HSE06 gives CaCu2 [Imma, no. 74] (lattice fixed to that of CaAu2) (remark: without LO-TO splitting) a highest-frequency Γ mode without LO–TO splitting of 182 cm⁻¹. r2SCAN gives In2PBi [R3m, no. 160] (lattice fixed to that of In2PSb) (remark: doubtful: differences from other cells or methods may come from unequal k-meshes, smearings or other settings; without LO-TO splitting) a highest-frequency Γ mode without LO–TO splitting of 324 cm⁻¹. MACE-MPA-0 (machine-learned potential) gives LaCo2Ge2 [I4/mmm] (remark: without LO-TO splitting) a highest-frequency Γ mode without LO–TO splitting of 261 cm⁻¹. HSE06+D3 predicts that alpha-CF4 (at 2 GPa) (remark: without LO-TO splitting) has a highest-frequency Γ mode without LO–TO splitting of 1347 cm⁻¹. EAM (force field) gives Ta4FeCo [I422, no. 97] (+3% [110]/[001] shear strain) (remark: without LO-TO splitting) a highest-frequency Γ mode without LO–TO splitting of 304 cm⁻¹. r2SCAN predicts that Rb2HgGeSe4 [I-42m, no. 121] ((100)-plane biaxial strain: -1%) (remark: without LO-TO splitting) has a highest-frequency Γ mode without LO–TO splitting of 269 cm⁻¹. HSE06 gives RuRhCdSn [F-43m, no. 216] (lattice fixed to that of RuRhZnSn) (remark: without LO-TO splitting) a highest-frequency Γ mode without LO–TO splitting of 237 cm⁻¹. PBEsol gives CsK2BiF6 [R3, no. 146] (at 6 GPa) (remark: without LO-TO splitting) a highest-frequency Γ mode without LO–TO splitting of 445 cm⁻¹. EAM (force field) gives Ag2Al [Cmmm] (remark: doubtful: it relaxed to a cell whose proportions differ from the given one's by over 8%; without LO-TO splitting) a highest-frequency Γ mode without LO–TO splitting of 244 cm⁻¹. SOGGA predicts that SrTiF6 [R-3m, no. 166] ((0001)-plane biaxial strain: -1.5%) (remark: without LO-TO splitting) has a highest-frequency Γ mode without LO–TO splitting of 629 cm⁻¹. PBEsol predicts that LaTaO4 [P2/c, no. 13] (remark: without LO-TO splitting) has a highest-frequency Γ mode without LO–TO splitting of 778 cm⁻¹. Measurements on LaTaO4 (P21/c) find a highest zone-centre phonon of 832 cm⁻¹ (polycrystal, 97.5% dense, infrared reflectivity fit). r2SCAN gives YCuSn [P63mc] (on the lattice of ZrCuSn) (remark: without LO-TO splitting) a highest-frequency Γ mode without LO–TO splitting of 241 cm⁻¹. SevenNet-0 (machine-learned potential) gives SrSc2O4 [Ama2, no. 40] (remark: without LO-TO splitting) a highest-frequency Γ mode without LO–TO splitting of 711 cm⁻¹. r2SCAN gives Rb4AlGa3Si2Ge2 [Imm2] (+2.4% uniaxial strain along [001]) (remark: without LO-TO splitting) a highest-frequency Γ mode without LO–TO splitting of 425 cm⁻¹. LDA gives Al2C [P-3m1, no. 164] (remark: without LO-TO splitting) a highest-frequency Γ mode without LO–TO splitting of 611 cm⁻¹. vdW-DF-cx gives Li4AgBr5 [R3m, no. 160] (remark: without LO-TO splitting) a highest-frequency Γ mode without LO–TO splitting of 376 cm⁻¹. HSE06 gives CaIrN [P42/mmc, no. 131] (remark: doubtful: it relaxed to a cell whose proportions differ from the given one's by over 8%; without LO-TO splitting) a highest-frequency Γ mode without LO–TO splitting of 915 cm⁻¹. LDA predicts that YTeBr [Pmmn, no. 59] (remark: without LO-TO splitting) has a highest-frequency Γ mode without LO–TO splitting of 201 cm⁻¹. r2SCAN predicts that Ga2GeSe [I-42d, no. 122] (at 4 GPa) (remark: without LO-TO splitting) has a highest-frequency Γ mode without LO–TO splitting of 315 cm⁻¹. r2SCAN gives Rb2Cs2ThO4 [C2/m, no. 12] (remark: without LO-TO splitting) a highest-frequency Γ mode without LO–TO splitting of 501 cm⁻¹. LDA predicts that Hg5S3Te2 [I-4m2, no. 119] (remark: without LO-TO splitting) has a highest-frequency Γ mode without LO–TO splitting of 260 cm⁻¹. HSE06 predicts that Ba4BiAsO8 [Cmmm, no. 65] (remark: without LO-TO splitting) has a highest-frequency Γ mode without LO–TO splitting of 693 cm⁻¹. PBEsol gives SnCd2Zn3Te6 [P3m1, no. 156] (remark: without LO-TO splitting) a highest-frequency Γ mode without LO–TO splitting of 182 cm⁻¹. PET-MAD-S 1.6 (machine-learned potential) gives Al2WMo [P4mm] (remark: without LO-TO splitting) a highest-frequency Γ mode without LO–TO splitting of 346 cm⁻¹.